Calculated properties

As measured, ZrGeO4 (I41/a) has a highest zone-centre phonon of 802 cm⁻¹ (powder, Raman spectroscopy). When ZrGeO₄ in C2/m is calculated with rigid-ion Morse (force field) (remark: doubtful: it relaxed to a cell whose proportions differ from the given one's by over 8%; without LO-TO splitting), the ω_max(Γ) is 1005 cm-1.
When yttrium scandium indium nitride (YSc₂In₂N₅) in Cmcm is calculated with PET-OMAD-S (machine-learned potential), the formation energy from the elements is -1.1 eV per atom.
When TiSiO4 in Cc is calculated with PBE+U (remark: doubtful), the harmonic mean of the directional hole effective masses is 5.162 m_0.
We ran LAK on In2ScAlN4 in Cm and found that its harmonic mean of the directional hole effective masses is 1.435 m_0.
We ran PET-OMat-S (machine-learned potential) on HfZrTa2Si4 in Pm and found that its Hill shear modulus is 101.0 GPa and its Hill-averaged Young's modulus is 251.6 GPa.
Experimentally, CuSO4 (Pnma) has an ordered moment of 0.83 μB (for Cu, 4.2 K). We ran DFT-PBE on CuSO₄ in Pmn2₁ and found that its electronic density of states near the Fermi level (within about 0.4 eV) is 0.240 states/eV per atom, its spin polarization near the Fermi level is -29.03 % and its largest atomic spin magnetic moment is 0.559 Bohr magnetons.
We ran DFT-PBE on InGa6AlN8 in P-42m (+2.4% biaxial strain in the (001) plane) and found that its volume is 12 A^3/atom.
When WC-type NbN is calculated with DFT-PBE, the lowest q = 0 optical phonon frequency ν_opt (minus sign if imaginary) is 504.0 cm-1.
We ran DFT-PBE on magnesium tin oxide (Mg₂Sn₃O₅) in I4̄m2 (P = 12 GPa) and found that its volume is 14 A^3/atom.
When TaNbP2 in Pmm2 is calculated with DFT-PBEsol, the electronic density of states near the Fermi level (within about 0.2 eV) is 0.181 states/eV per atom, the Hill shear modulus is 129.7 GPa, the Hill-averaged Young's modulus is 322.1 GPa, the νH is 0.242, the speed of sound (longitudinal, polycrystalline) is 6.515 km/s and the S-wave velocity of the polycrystalline material is 3.802 km/s.
We ran PET-OMAD-S (machine-learned potential) on tantalum zirconium molybdenum carbide (Ta₂ZrMoC₂) in P3m1 (remark: without LO-TO splitting) and found that its ω_max(Γ) is 667 cm-1.
We ran PET-OMat-S (machine-learned potential) on ordered Cd₀.₅Hg₀.₅S₀.₅Se₀.₅ in Pmm2 (biaxially strained by +2.4% in the (001) plane) and found that its volume is 29 A^3/atom.
We ran DFT-PBE on rock-salt NbC in Fm3̄m and found that its electronic density of states near the Fermi level (within about 0.2 eV) is 0.356 states/eV per atom and its Fermi velocity averaged over the Fermi surface is 8.253 10⁵ m/s.
We ran PET-OMat-S (machine-learned potential) on titanium hafnium niobium silicide (TiHf₂NbSi₄) in Pmmm and found that its Hill shear modulus is 46.66 GPa, its Hill-averaged Young's modulus is 125.3 GPa, its νH is 0.342, its speed of sound (longitudinal, polycrystalline) is 5.045 km/s, its S-wave velocity of the polycrystalline material is 2.470 km/s and its Debye temperature ΘD from the average sound velocity is 324.1 K.
We ran DFT-PBE on Sc₄InB₂N₇ in Cm and found that its theoretical energy band gap is 0.9 eV.
When Pb4SnSe5 in I4/mmm is calculated with GFN1-xTB (tight binding), the second-order elastic constant C44 is 15.86 GPa, the νH is 0.295, the speed of sound (longitudinal, polycrystalline) is 4.249 km/s, the S-wave velocity of the polycrystalline material is 2.290 km/s and the Debye temperature ΘD from the average sound velocity is 259.5 K.
Experiment gives unstrained Si3N4 (P63/m) a density of 3.2 g/cm³ (ceramic, hot-pressed, >95% Si3N4). Experiment gives unstrained Si3N4 (β, P63/m) a = 7.595, c = 2.902 Å (X-ray diffraction). We ran DFT-PBEsol on beta-Si₃N₄ (biaxially strained by -1.6% in the (0001) plane) and found that its a-axis length is 7.505 angstrom, its c is 2.933 angstrom, its mass per unit volume is 3.257 g/cm^3, its average nearest-neighbor distance ⟨dNN⟩ is 1.718 angstrom, its shortest center-to-vertex distance in the N coordination polyhedron is 1.714 angstrom and its maximum distance from N to its first-shell neighbors is 1.733 angstrom.
When WTe₃O₁₂ in Pm (at the lattice parameters of WMo₃O₁₂) is calculated with HSEsol, the theoretical energy band gap is 0.0 eV.
We ran Stillinger-Weber (force field) on a two-dimensional crystal of ordered MoSe₀.₅S₁.₅ (in-plane εxx = εyy = -0.8%) and found that its elastic strain energy is 1.596 meV/atom and its mean in-plane stress (σxx + σyy)/2 (negative in compression) is -1.108 N/m.
When intermetallic CoAl in C2/m (biaxially strained by -2% in the (010) plane) is calculated with DFT-PBE, the total magnetic moment per atom is 0.2 μ_B/atom.
When NaNF₆ in Fm3̄m is calculated with DFT-PBEsol (remark: without LO-TO splitting), the ω_max(Γ) is 700 cm-1.
When LiCuIBr in P3m1 is calculated with optB88-vdW (remark: without LO-TO splitting), the ω_max(Γ) is 292 cm-1.
When Cd₄Mg₃SeTe₆ in R3m is calculated with PET-MAD-S 1.6 (machine-learned potential), the Hill shear modulus is 12.32 GPa, the Hill-averaged Young's modulus is 33.34 GPa, the second-order elastic constant C11 is 58.24 GPa, the second-order elastic constant C12 is 29.14 GPa, the second-order elastic constant C13 is 25.69 GPa and the second-order elastic constant C33 is 62.22 GPa.
In the lab, MoO3 (Pnma) shows a highest zone-centre phonon of 996 cm⁻¹ (298 K, b_u Mo-O1 stretch, infrared spectroscopy). We ran rVV10 on epsilon-MoO₃ (remark: without LO-TO splitting) and found that its ω_max(Γ) is 994 cm-1.